Computed values

r2SCAN meta-GGA gives triclinic VTe$_7$S$_8$O$_{32}$ [No. 1] a calculated band gap of 1.0 eV.
r2SCANh predicts that monoclinic Zn$_8$AlO$_{14}$B$_2$H$_3$ [No. 5] has a calculated band gap of 3.9 eV.
HSE06 hybrid DFT gives AgCu2SbSe4 [I-42m] a calculated band gap of 0.3 eV.
HSE06 hybrid DFT predicts that rhombohedral Ta$_4$Ca$_3$O$_{12}$F$_2$ [No. 166] has a calculated band gap of 5.1 eV.
HSE06 hybrid DFT gives Sr3N2 [Ia-3] a calculated band gap of 1.2 eV.
r2SCAN+D4 predicts that tetragonal Nb$_3$Se$_2$ [No. 139] has a calculated band gap of 0.0 eV.
HSE06 hybrid DFT predicts that orthorhombic Zn$_2$CdSe$_2$S [No. 36] has a calculated band gap of 2.4 eV.
r2SCAN+rVV10 predicts that monoclinic ordered Mg$_{0.5}$Cd$_{0.5}$Te$_{0.75}$Se$_{0.25}$ [No. 5] has a calculated band gap of 2.0 eV.
DD-RSH-CAM with spin-orbit coupling predicts that huntite-type YGa$_3$B$_4$O$_{12}$ [No. 155] has a calculated band gap of 8.7 eV.
DD-r2SCANH with spin-orbit coupling gives rhombohedral BaSr$_2$P$_2$O$_8$ [No. 166] a calculated band gap of 9.3 eV.
HSE06 hybrid DFT gives rhombohedral Ca$_3$Se$_2$Cl$_2$ [No. 166] a calculated band gap of 3.7 eV.
HSEsol gives chalcopyrite MgSnAs2 [I-42d] a calculated band gap of 1.3 eV.
G0W0 with spin-orbit coupling predicts that monoclinic Al$_7$Ga$_{16}$In$_8$BiO$_{48}$ [No. 5] has a calculated band gap of 3.4 eV.
DD-r2SCANH with spin-orbit coupling predicts that M'-TaYO$_4$ [No. 13] has a calculated band gap of 6.6 eV. In the lab, it shows an optical gap of 5.1 eV (at an unstated temperature, from absorption and luminescence, on a powder).
HSE06 hybrid DFT gives orthorhombic Zr$_2$HfO$_6$ [No. 58] a calculated band gap of 5.3 eV.
r2SCAN meta-GGA gives LaNi2GeSb [P4/nmm] a calculated band gap of 0.0 eV.
DD-r2SCANH with spin-orbit coupling predicts that scheelite WSrO$_4$ [No. 88] has a calculated band gap of 7.5 eV.
r2SCAN+rVV10 gives Ti2AlSi3 [Amm2] a calculated band gap of 0.0 eV.
HSE06 hybrid DFT gives tetragonal ordered AgIn$_{0.5}$Ga$_{0.5}$Te$_2$ [No. 82] a calculated band gap of 1.1 eV. In experiments on AgIn0.5Ga0.5Te2 (alloy, I-42d), the band gap is 1.14 eV (film, optical absorption).
HSE06 hybrid DFT gives scheelite-type YAsO$_4$ [No. 88] a calculated band gap of 6.1 eV.
r2SCAN+rVV10 predicts that orthorhombic Al$_2$Zn$_9$La$_3$ [No. 71] has a calculated band gap of 0.0 eV.
HSE06 hybrid DFT gives orthorhombic GdOHS [No. 62] a calculated band gap of 3.4 eV.
HSEsol gives rhombohedral MgCN$_2$ [No. 166] a calculated band gap of 5.1 eV.
HSE06 hybrid DFT gives tetragonal ordered BaHf$_{0.125}$Ti$_{0.875}$O$_3$ [No. 107] a calculated band gap of 3.4 eV.
an optimally tuned hybrid with spin-orbit coupling gives trigonal Cd$_2$SrAs$_2$ [No. 164] a calculated band gap of 0.8 eV.
HSE06 hybrid DFT gives orthorhombic Al$_{20}$Gd$_{11}$SbO$_{48}$ [No. 22] a calculated band gap of 4.5 eV.
r2SCAN meta-GGA predicts that hexagonal PdNdP [No. 194] (remark: 4f levels left out) has a calculated band gap of 0.0 eV.
r2SCAN meta-GGA predicts that Ca3Mn2O7 [Cmc21] has a calculated band gap of 1.4 eV. When it is measured, the band gap is 1.29 eV (polycrystal, 295 K, diffuse reflectance).
HSE06 hybrid DFT predicts that rhombohedral MgPbO$_3$ [No. 161] has a calculated band gap of 2.2 eV.
HSE06 hybrid DFT gives triclinic AlGa$_{14}$MnO$_{24}$ [No. 1] a calculated band gap of 3.0 eV.
an optimally tuned hybrid with spin-orbit coupling predicts that monoclinic In$_2$ZnAg$_2$S$_5$ [No. 8] has a calculated band gap of 1.6 eV.
HSE06 hybrid DFT gives Rh2O3(II)-type Al$_2$O$_3$ a calculated band gap of 7.5 eV. In experiments on Al2O3 (α, R-3c), the band gap is 8.8 eV (direct).